optB86b-vdW predicts that SrSnSe2 (P4/nmm, #129) has a volume per atom of 29 Å^3/atom.

r²SCAN+rVV10 predicts that FeSb8(BF4)7F36 (Cm, #8) has a volume per atom of 13 Å^3/atom.

optB88-vdW gives Ta2CSeS (P321, #150) a volume per atom of 17 Å^3/atom.

r²SCAN+rVV10 predicts that Zr5Pb3 (P63/mcm, #193) has a volume per atom of 23 Å^3/atom. Experiment gives it a volume of 23.04 Å³/atom (diffraction).

r2SCAN meta-GGA predicts that CsInRu(CN)6 (F-43m, #216) has a volume per atom of 21 Å^3/atom.

r²SCAN+rVV10 predicts that Na4MoO4Te (P-42m, #111) has a volume per atom of 22 Å^3/atom.

r2SCAN meta-GGA gives Tm3Bi13O24 (R3, #146) a volume per atom of 17 Å^3/atom.

r²SCAN+rVV10 predicts that HgGaF5 (C2/c, #15) has a volume per atom of 13 Å^3/atom.

r2SCAN meta-GGA predicts that TaVC2 (R-3m, #166) has a volume per atom of 10 Å^3/atom.

r²SCAN+rVV10 gives TlAg2InS4 (I-4, #82) a volume per atom of 25 Å^3/atom.

r2SCAN meta-GGA gives SiCH2 (P3m1, #156) a volume per atom of 11 Å^3/atom.

r2SCAN meta-GGA predicts that Y8ZrN11 (P4mm, #99) has a volume per atom of 15 Å^3/atom.

DFT-LDA predicts that Pt4In3Ga (Pmm2, #25) has a volume per atom of 19 Å^3/atom.

HSEsol predicts that Cs20BiAs3S16F8 (P1) has a volume per atom of 36 Å^3/atom.

r2SCAN meta-GGA predicts that Ru15IrSi16 (Fm-3m, #225) has a volume per atom of 12 Å^3/atom.

r2SCAN meta-GGA gives KBaBiSnO6 (F-43m, #216) a volume per atom of 14 Å^3/atom.